Formula & Space group & Case & observed & Method & Result \\
\hline
KNaTa2O6 & R3m & - & - & HSE06 hybrid DFT & average volume per atom 12.5 Å³ per atom \\
CoSc$_9$Al$_2$Ta$_3$Nb$_9$O$_{48}$ & P1 & - & - & r2SCAN meta-GGA & G-modulus 75 GPa; Young's modulus (Y) 199 GPa \\
CoNi2Si6 & P-3m1 & (0001) surface & - & the study of adsorption in HSE06 (starting from r2SCAN's structures) & hydrogen adsorption energy calculated with the HSE06 hybrid functional 0.11 eV; sulfur adsorption energy calculated with the HSE06 hybrid functional -0.58 eV; E$_{ads}$(H) − E$_{ads}$(S) (HSE06) 0.69 eV \\
FeCoPd$_{10}$ & P3m1 & - & - & r2SCAN meta-GGA & average volume per atom 14.5 Å³ per atom \\
Ti$_2$P$_3$ & P6$_3$/mmc & - & - & r2SCAN meta-GGA & average volume per atom 17.3 Å³ per atom \\
TiO2(B) & C2/m & interstitial He & - & r2SCAN meta-GGA & single-atom helium binding energy in the host -0.19 eV; ΔV on adding one He atom 0.7 Å^3; net cell magnetic moment change ΔM for one added He atom 0.00 Bohr magnetons \\
ordered Cd$_{1.5}$Zn$_{3.5}$Cl$_8$ & Pm & temperature: 420, phases: crystal & - & r2SCAN+rVV10 & crystal volume V at T = 420 K from ab initio MD 24.98 Å³ per atom \\
K$_{11}$Zr$_{24}$N$_{36}$(10$\bar{1}$0) slab & P$\bar{3}$1m & - & - & r2SCAN meta-GGA & γ$_{surf}$ 1.79 J/m² \\
PbZn31Te32 & Pm & - & - & the study of doping limits (r2SCAN+rVV10, against HSE06's band edges) & lowest Fermi level attainable by p-type doping, referenced to the VBM -0.46 eV; n-type doping limit below the CBM 1.20 eV \\
LaYO$_2$ & R$\bar{3}$m & - & - & DFT (PBEsol) & magnetization M 0.00 Bohr magnetons per atom \\
MgVO3 & Cmcm & - & - & r2SCAN+U & incompressibility 120 GPa \\
GaCH3Te & P312 & - & - & r2SCAN+rVV10 & magnetization M 0.00 Bohr magnetons per atom \\
LiBa$_2$GaO$_4$ & P3$_2$21 & - & - & r2SCAN meta-GGA & G-modulus 37 GPa; Young's modulus (Y) 95 GPa \\
Nb$_7$C$_6$Sb$_2$ & P$\bar{3}$m1 & - & - & r2SCAN meta-GGA & magnetization M 0.00 Bohr magnetons per atom \\
CdS$_2$(10$\bar{2}$) slab & P2$_1$/c & - & - & r2SCAN+rVV10 & γ$_{surf}$ 0.49 J/m² \\
LiSiB & Pnma & - & - & HSE06 hybrid DFT & computed VBM–CBM gap 0.53 eV \\
Cu$_3$WSbSe$_3$ & R3m & - & - & HSE06 hybrid DFT & computed minimum direct band gap 1.75 eV; computed band gap including spin-orbit coupling 1.19 eV \\
BeThO3 & Pm-3m & (310) surface & - & r2SCAN meta-GGA & γ$_{surf}$ 0.82 J/m² \\
TiTa$_3$PbB$_4$ & Immm & - & - & r2SCAN meta-GGA & density ρ 11.79 g/cm³; cohesive energy (E$_{coh}$) 6.98 eV per atom; density of states at the Fermi level 0.229 per eV per atom \\
KIrO4 & I41/a & - & - & r2SCAN meta-GGA & density ρ 4.81 g/cm³; E$_{compound}$ − E$_{competing}$ phases 102 meV per atom; cohesive energy (E$_{coh}$) 4.15 eV per atom \\
AgZn6AlTe2S6 & Cm & - & - & r2SCAN meta-GGA & magnetization M 0.00 Bohr magnetons per atom \\
VO$_2$F (vanadium dioxyfluoride) & Cc & - & - & r2SCAN meta-GGA & G-modulus 29 GPa; Young's modulus (Y) 68 GPa \\
layered perovskite Sr2RuO4 & I4/mmm & - & volume = 13.64 Å³/atom (diffraction) & r2SCAN meta-GGA & average volume per atom 13.7 Å³ per atom \\
Ta$_2$GeB$_3$ & Cmcm & - & - & r2SCAN meta-GGA & average volume per atom 10.8 Å³ per atom \\